DFT results

Crystal, Symmetry, System, Theory, Remark, Result, lab value
Al2BPAs2, "P3m1, No. 156", +1% biaxial strain parallel to (0001), r²SCAN, -, "energy relative to the unstrained cell 2.061 meV/atom; mean in-plane stress, positive in tension 1.738 GPa", -
Cd3SeC3, "P-6m2, No. 187", -, SevenNet-l3i5 (machine-learned potential), -, lowest optical phonon at the zone centre (negative if imaginary) -137.8 cm⁻¹, -
K2CaSnGeS4, "Cm, No. 8", -, HSE06, -, calculated band gap 1.5 eV, -
Cu3Au-type TiIr3, -, -, TPSS, -, density of states within about 0.2 eV of the Fermi level 0.665 states/eV per atom; mean Fermi velocity 4.775 10⁵ m/s, -
NaK2Br3, "I4/mmm, No. 139", -, DD-r2SCANH, -, calculated smallest direct gap 7.374 eV, -
Y3Pd2Ga, "P4/mmm, No. 123", -, SG4, -, volume 21 Å³/atom, -
Mg5ZnO6, "P4/mmm, No. 123", +2% biaxial strain parallel to (001), PET-MAD-S 1.6 (machine-learned potential), -, "energy relative to the unstrained cell 7.249 meV/atom; mean in-plane stress, positive in tension 5.901 GPa", -
B2 RuAl, Pm-3m, +1.5% shear strain between [001] and [110], optB88-vdW, -, density of states within about 0.2 eV of the Fermi level 0.815 states/eV per atom; mean Fermi velocity 5.454 10⁵ m/s; energy relative to the unstrained cell 1.098 meV/atom; shear stress 1.720 GPa, -
ReAlSn, "P4/nmm, No. 129", -, GGA-PBEsol, -, elastic constant C44 138.7 GPa; Poisson's ratio (Hill average) 0.227; longitudinal speed of sound in a polycrystal 5.302 km/s; transverse speed of sound in a polycrystal 3.150 km/s; elastic Debye temperature 408.1 K, -
MgCdHgS3, Imm2, -, r²SCAN, -, calculated band gap 1.4 eV, -
ordered NaSe0.75S0.25, "P3m1, No. 156", -, GGA-PBEsol, -, lowest optical phonon at the zone centre (negative if imaginary) 43.87 cm⁻¹, -
Cd4SnS5, "I4/mmm, No. 139", -, HSE06, -, volume 21 Å³/atom, -
CuAgZnSiSTe3, P1, -1.6% biaxial strain in the (001) plane, r²SCAN, -, "energy relative to the unstrained cell 2.689 meV/atom; mean in-plane stress, positive in tension -1.059 GPa", -
ScCu2Ga4, "R-3m, No. 166", -, SevenNet-0 (machine-learned potential), doubtful: it relaxed to a cell whose proportions differ from the given one's by over 8%, shear modulus (Hill average) 10.00 GPa; Young's modulus (Hill average) 28.81 GPa; elastic constant C11 98.18 GPa; elastic constant C12 71.74 GPa; elastic constant C13 67.24 GPa; elastic constant C33 113.6 GPa, -
zircon scandium vanadate, -, -, MS0, -, calculated band gap 3.1 eV, "optical gap = 3.49 eV (77 K, lowest band of the luminescence excitation spectrum)"
MgAl2Se4, "I-42m, No. 121", -, r²SCAN, -, lattice constant a 5.462 Å; lattice constant c 11.87 Å; density 3.697 g/cm³; mean distance to the nearest neighbour 2.433 Å, -